DFT results

crystal  space group  case  theory  remark  average volume per atom [Å³ per atom]  observed
In<sub>2</sub>AsSb  No. 129  Pmmn before relaxation  DFT (r2SCAN)  -  26.9  -
Ag<sub>2</sub>Tl  No. 63  -  DFT-PBEsol  -  19.5  -
CdHgZn<sub>6</sub>Te<sub>8</sub>  No. 8  +1.5% uniaxial strain parallel to [010]  PET-OMAD-S (machine-learned potential)  -  29.7  -
Cr8Al  I4/mmm  +1% uniaxial strain along [001]  DFT (r2SCAN)  -  11.6  -
SrCoPdO<sub>6</sub>  No. 162  -1% uniaxial strain parallel to [0001]  DFT (r2SCAN)  -  13.0  -
La4CoBi2  P21/m  -  HSE12  -  32.1  -
scheelite-type rubidium perrhenate  -  biaxial ε<sub>∥</sub> = +2%, (100) plane  DFT-PBEsol  -  19.1  -
RuAgF<sub>6</sub>  No. 148  +2.4% uniaxial strain parallel to [0001]  DFT (r2SCAN)  -  14.5  -
RbLiWO4  P31c  -  vdW-DF-cx  -  18.4  -
Pd6Ga  R-3  -  GFN1-xTB (tight binding)  -  15.3  -
Ga2SeS  Cm  -2% uniaxial strain along [100]  r2SCAN+D3(BJ)  -  23.6  -
BaPb<sub>2</sub>Te<sub>3</sub>  No. 164  biaxial ε<sub>∥</sub> = -0.5%, (0001) plane  hybrid DFT (HSE06)  -  37.3  -
chrome carbide (Cr<sub>3</sub>C<sub>2</sub>)  No. 63  -  HISS  -  8.4  Cr3C2 (Pnma): volume = 8.98 Å³/atom (diffraction)
MgAgCd<sub>2</sub>Te<sub>4</sub>  No. 40  -  PET-MAD-S 1.6 (machine-learned potential)  -  33.7  -
SbO<sub>2</sub>IF<sub>8</sub>  No. 14  at 8 GPa  rVV10  -  11.5  SbO2IF8 (P21/c) at ambient pressure: volume = 14.60 Å³/atom (diffraction)
beta-B2O3  Cmc21  -  MACE-MPA-0 (machine-learned potential)  -  7.6  B2O3 (P3121): volume = 9.05 Å³/atom (diffraction)
C<sub>8</sub>H<sub>9</sub>NSe  No. 2  biaxial ε<sub>∥</sub> = -0.75%, (001) plane  PET-OMat-S+D3(BJ) (machine-learned potential)  -  10.1  -
BaNa<sub>2</sub>GeSSe<sub>3</sub>  No. 35  -  DFT (r2SCAN)  -  26.8  -
CdMoF<sub>6</sub>  No. 148  biaxial ε<sub>∥</sub> = +0.8%, (0001) plane  r2SCAN+rVV10  -  14.1  -
Mg3Hg5S8  R3m  at 3 GPa  DFT-PBEsol  -  23.3  -
Ca<sub>8</sub>Co  No. 225  -  HISS  -  39.6  -
LuGaB<sub>2</sub>O<sub>6</sub>  No. 148  biaxial ε<sub>∥</sub> = -3%, (0001) plane  SevenNet-0 (machine-learned potential)  -  9.8  -
PbSnHgTe3  Imm2  -  DFT-PBEsol  -  30.2  -
In<sub>4</sub>B<sub>3</sub>P<sub>7</sub>  No. 44  -  PET-OMat-S (machine-learned potential)  -  19.0  -
C<sub>10</sub>H<sub>8</sub>BrN<sub>3</sub>O<sub>2</sub>  No. 11  biaxial ε<sub>∥</sub> = +1%, (001) plane  r2SCAN+D3(BJ)  -  10.8  unstrained C10H8BrN3O2 (P21/m): volume = 11.20 Å³/atom (250 K, diffraction)
EuGe2-type barium disilicide  -  -1% uniaxial strain parallel to [1-100]  DFT (LDA)  -  24.0  unstrained BaSi2 (P-3m1): volume = 25.20 Å³/atom (diffraction)
Rb<sub>3</sub>O<sub>4</sub>F  No. 139  -  SevenNet-0 (machine-learned potential)  -  21.8  -
Zr<sub>6</sub>Co<sub>4</sub>AgAu  No. 139  -  PET-MAD-S 1.6 (machine-learned potential)  -  17.2  -
TaTiPtAl<sub>3</sub>  No. 164  P-3m1-type order, 62% pairs of dissimilar atoms  EAM (force field)  doubtful: it relaxed to a cell whose proportions differ from the given one's by over 8%  16.7  -
ThCu<sub>2</sub>P<sub>2</sub>  No. 164  -  DFT (r2SCAN)  -  18.1  volume = 18.18 Å³/atom (diffraction)
Ba4Ga3Ge  Pmm2  -  DFT-PBEsol  -  33.0  -
Ti<sub>5</sub>In<sub>4</sub>Al  No. 123  -  MACE-MPA-0 (machine-learned potential)  -  18.5  -